Calculations on Al1 In1 Nb6 (Pm-3, no. 200) with optB86b-vdW yield a DOS within ~0.2 eV of EF of 1.409 states/eV per atom. Calculations on Se1 Zr3 (Cmcm, no. 63) (on the lattice of Ti3Se) with HISS yield a DOS within ~0.2 eV of EF of 0.357 states/eV per atom. With DFT-PBEsol, we obtain for ErSnO (P4/nmm) a DOS within ~0.2 eV of EF of 2.254 states/eV per atom, a spin polarization around the Fermi energy of -86.29 % and a largest local magnetic moment (spin contribution) of 2.656 Bohr magnetons. With DFT-HSE06, we obtain for Ag1 Ni2 Sn1 (Ama2, no. 40) (at 2 GPa) a DOS within ~0.2 eV of EF of 0.400 states/eV per atom. With vdW-DF-cx, we obtain for WIrCu (I4mm) a DOS within ~0.2 eV of EF of 0.679 states/eV per atom and an avg. Fermi velocity vF of 2.866 10⁵ m/s. Calculations on Rh5 Sb1 Sc1 (P4/mmm, no. 123) with PBEsol+SOC yield a DOS within ~0.2 eV of EF of 1.091 states/eV per atom. Calculations on VTaNbN3 (P3m1) (at 3 GPa) with revTPSS yield a DOS within ~0.2 eV of EF of 0.588 states/eV per atom. Calculations on Sr2Au6Sn (C2/m) with DFT-HSE06 yield a DOS within ~0.2 eV of EF of 0.286 states/eV per atom. With N12, we obtain for C2 Se2 Sn1 Ti3 (P3m1, no. 156) (at 6 GPa) a DOS within ~0.2 eV of EF of 0.369 states/eV per atom. With DFT-HSE06, we obtain for P1 Rh1 Ru1 (F-43m, no. 216) a DOS within ~0.2 eV of EF of 0.637 states/eV per atom and an avg. Fermi velocity vF of 6.902 10⁵ m/s. With optB88-vdW, we obtain for Se1 Sn1 Te1 (C2/m, no. 12) (on the lattice of PtSeTe) a DOS within ~0.2 eV of EF of 0.370 states/eV per atom. With DFT-PBEsol, we obtain for B1 Fe1 (P-6m2, no. 187) (-0.75% uniaxial strain along [1-100]) a DOS within ~0.2 eV of EF of 0.430 states/eV per atom, an avg. Fermi velocity vF of 3.698 10⁵ m/s, an E_strain of 0.551 meV atom⁻¹ and a tension-positive uniaxial stress of -2.991 GPa. With DFT-r2SCAN, we obtain for Ge2 Si3 Sn3 (P3m1, no. 156) a DOS within ~0.2 eV of EF of 0.146 states/eV per atom. Calculations on Hf1 Ni1 Si4 Ti2 (Pm, no. 6) with DFT-r2SCAN yield a DOS within ~0.2 eV of EF of 0.505 states/eV per atom. Calculations on Ti3AuIn2 (P4/mmm) (-1.5% biaxial strain in the (001) plane) with DFT-r2SCAN yield a DOS within ~0.2 eV of EF of 0.878 states/eV per atom and an average in-plane stress (tensile positive) of -2.353 GPa. Calculations on Al3 In1 N3 Sb1 (Cm, no. 8) with r²SCAN-L yield a DOS within ~0.2 eV of EF of 0.230 states/eV per atom. With DFT-HSE06, we obtain for Ir1 Mg3 Ta4 (Pmmm, no. 47) a DOS within ~0.2 eV of EF of 0.585 states/eV per atom. With OFR2, we obtain for Hf1 Pt1 Ti2 (Ama2, no. 40) a DOS within ~0.2 eV of EF of 1.222 states/eV per atom. With DFT-HSE06, we obtain for S1 Se2 Sn4 Te1 (R3m, no. 160) (on the lattice of Ge4SSe2Te) a DOS within ~0.2 eV of EF of 0.106 states/eV per atom. Experiment gives Mn3N2 (I4/mmm) an ordered moment of 3.4 μB (for Mn, 11 K, neutron powder diffraction). Calculations on Mn3N2 (I4/mmm) with DFT-PBEsol (remark: not the ground state) yield a DOS within ~0.2 eV of EF of 0.704 states/eV per atom, a spin polarization around the Fermi energy of -32.31 % and a largest local magnetic moment (spin contribution) of 2.721 Bohr magnetons. With DFT (LDA), we obtain for AuCd-type NbPt a DOS within ~0.2 eV of EF of 0.859 states/eV per atom and an avg. Fermi velocity vF of 4.049 10⁵ m/s. Calculations on Al4 Ni1 (I4/m, no. 87) (+2.4% biaxial strain in the (001) plane) with OFR2 yield a DOS within ~0.2 eV of EF of 0.423 states/eV per atom. Calculations on C1 Fe2 (I4/mcm, no. 140) (at 4 GPa) with DFT-r2SCAN yield a DOS within ~0.2 eV of EF of 0.687 states/eV per atom, a spin polarization around the Fermi energy of -9.48 % and a largest local magnetic moment (spin contribution) of 2.378 Bohr magnetons. With MS-B86bl, we obtain for alpha-As (remark: doubtful: the k-mesh, or the interpolation on it, may be too coarse) a DOS within ~0.2 eV of EF of 0.101 states/eV per atom.